| compound | space group | case | measured | functional | remark | result |
|---|---|---|---|---|---|---|
| Sc₆CoNi | No. 47 | under uniaxial strain of -1.2% in the [010] direction | - | PBEsol | - | distance from Sc to its farthest first-shell neighbor 3.312 Å; average transverse strain 0.456 % |
| ordered Ta₁.₅Nb₀.₅O₃ | No. 2 | under uniaxial strain of -2.4% in the [100] direction | - | r2SCAN | - | reciprocal of the direction-averaged inverse hole effective mass 1.330 m_0; E(ε) − E(0) 6.748 meV atom⁻¹; uniaxial normal stress (compression negative) -6.383 GPa |
| Sc₂AgZn | No. 51 | - | - | MACE-MPA-0 (machine-learned potential) | - | bulk elastic modulus 68 GPa |
| LaCuPO | R-3m | - | - | PBEsol | - | formation energy -1.79 eV per atom |
| MoTlOF₂ | No. 74 | C2/m-ordered | - | r2SCAN | - | calculated Eg 0.00 eV |
| CoCu | No. 164 | - | - | EAM (force field) | - | elastic stiffness c11 220.9 GPa; elastic stiffness c12 90.58 GPa; elastic stiffness c13 55.49 GPa; elastic stiffness c33 258.1 GPa; elastic stiffness c44 29.38 GPa |
| AgLiCdSiS₄ | No. 82 | - | - | MACE-MPA-0 (machine-learned potential) | - | elastic stiffness c44 21.49 GPa; Poisson's ratio from the Hill-averaged bulk and shear moduli 0.328; polycrystalline longitudinal elastic wave velocity vl 4.331 km/s; speed of sound (shear waves, polycrystal) 2.192 km/s; elastic Debye temperature θD 261.1 K |
| CO₂ phase III | - | - | CO2 (Pa-3): volume 14.82 Å³/atom (150 K, diffraction) | HSE06+D3 | doubtful: two programs disagree under rVV10 | average volume per atom 15.2 Å3/atom |
| Co₄PtPdNi₂ | No. 65 | pressurized to 10 GPa | - | PBEsol | - | polycrystalline longitudinal elastic wave velocity vl 6.119 km/s; speed of sound (shear waves, polycrystal) 3.271 km/s; elastic Debye temperature θD 485.9 K |
| Cu | Fm-3m | - | shear modulus 48.3 GPa (293 K, isotropic aggregate), Young's modulus 130 GPa (soft), C11 168 GPa (fcc, single crystal), C12 123 GPa (fcc, single crystal, 298 K) | PBEsol | - | density of states within about 0.2 eV of the Fermi energy 0.296 states/eV per atom; mean Fermi velocity ⟨vF⟩ 10.98 10⁵ m/s; G_Hill 58.90 GPa; aggregate Young's modulus Y (VRH) 158.0 GPa; elastic stiffness c11 205.9 GPa; elastic stiffness c12 145.9 GPa |
| F | No. 64 | - | - | r2SCAN+D3(BJ) | doubtful | calculated lowest direct bandgap 3.560 eV |
| RbPrSe₂ | No. 166 | - | - | PBEsol | - | spin polarization P close to the Fermi level 100 % |
| LiLuNiSi | F-43m | - | - | PBEsol | - | calculated Eg 0.68 eV |
| gamma-ZrH | - | -0.8% biaxial strain parallel to (001) | unstrained ZrH (P42/mmc): volume 13.01 Å³/atom (diffraction) | LDA | - | average volume per atom 12.3 Å3/atom |
| Ta₅Mn₄Fe | No. 123 | pressurized to 16 GPa | - | r2SCAN | - | density of states within about 0.2 eV of the Fermi energy 0.338 states/eV per atom; spin polarization P close to the Fermi level 43.29 %; largest local spin magnetic moment μ_spin 1.199 μB |
| Sn₂GeSeTe₂ | No. 156 | (0001) biaxial strain, ε∥ = -3%, ε⊥ = 0 | - | HSE06 | - | E(ε) − E(0) 18.73 meV atom⁻¹; mean biaxial stress (tension positive) -3.647 GPa |
| ZnCN2 | R-3m | - | - | r2SCAN | - | calculated lowest direct bandgap 3.778 eV |
| YbMn₂Pb₂ | No. 139 | - | - | MACE-MPA-0 (machine-learned potential) | not the ground state | G_Hill 9.30 GPa; aggregate Young's modulus Y (VRH) 26.25 GPa; elastic stiffness c11 46.42 GPa; elastic stiffness c12 45.44 GPa; elastic stiffness c13 48.19 GPa; elastic stiffness c33 104.0 GPa |
| TiS | No. 187 | - | - | PBEsol | - | elastic stiffness c13 101.1 GPa; elastic stiffness c33 353.4 GPa; elastic stiffness c44 160.4 GPa; Poisson's ratio from the Hill-averaged bulk and shear moduli 0.211; polycrystalline longitudinal elastic wave velocity vl 8.125 km/s; speed of sound (shear waves, polycrystal) 4.919 km/s |
| NpSe2 | P4/nmm | - | - | HSE06 | - | calculated Eg 0.00 eV |
| ordered TiSTe₀.₅Se₀.₅ | No. 26 | - | - | vdW-DF-C09 | doubtful: it includes the strain energy of another functional's geometry | formation energy -1.29 eV per atom |
| BeCu2GeS4 | Fmm2 | - | - | B3PW91 | doubtful: it includes the strain energy of another functional's geometry | E − E(I-4 ordering) 31.83 meV atom⁻¹ |
| FePd₄Ni₄ | No. 139 | -1.5% biaxial strain parallel to (110) | - | r2SCAN | - | lattice strain perpendicular to the (110) planes 1.834 % |
| Y₄BiS₃ | No. 139 | - | - | r2SCAN | - | bulk elastic modulus 82 GPa |
| LiSr₂AgP₂ | No. 59 | - | - | evGW0@r2SCAN | - | calculated Eg 1.36 eV |
| Pt₂CuZn | No. 65 | - | - | PET-OMAD-S (machine-learned potential) | - | average volume per atom 13.6 Å3/atom |
| C₂H₈IN | No. 12 | pressurized to 1.5 GPa | - | PET-OMAD-S+D3(BJ) (machine-learned potential) | doubtful: it relaxed to a cell whose proportions differ from the given one's by over 8%; without LO-TO splitting | highest-frequency Γ mode without LO–TO splitting 3044 cm^-1 |
| rhombohedral BiFeO₃ | - | - | volume 12.47 Å³/atom (295 K, diffraction) | r2SCAN | - | average volume per atom 12.4 Å3/atom |
| MnIn | No. 123 | - | - | r2SCAN | - | ρ 7.628 g/cm3; mean nearest-neighbour distance 2.943 Å; cell length a 3.022 Å; lattice constant c 4.046 Å; average In-site bond length (12 nearest neighbors) 2.969 Å |
| ordered Mo₀.₂₅W₀.₇₅S₁.₇₅Te₀.₂₅ | No. 156 | - | - | SCAN+rVV10 | - | electron effective mass 0.39 m_0 |
| orthorhombic CsPbBr₃ | - | under uniaxial strain of -1.6% in the [010] direction | - | PBEsol | - | calculated lowest direct bandgap 2.884 eV |
| AlB₄N₂P₃ | No. 160 | - | - | rev-vdW-DF2 | - | formation energy -0.27 eV per atom |